Computed values

formula & symmetry & method & result & experiment \\
\hline
cubic Co$_2$Sc & Fd$\bar{3}$m & HSE06+D3 & spin moment of Sc 0.41 μB; spin moment of Co 1.89 μB & - \\
hexagonal AlSc$_2$ & P6$_3$/mmc & GGA-PBE & spin moment of Sc 0.00 μB & - \\
hexagonal Sc3In & P63/mmc & vdW-DF2 & spin moment of Sc 0.32 μB & ordered moment 0.051 μB (for Sc, magnetisation) \\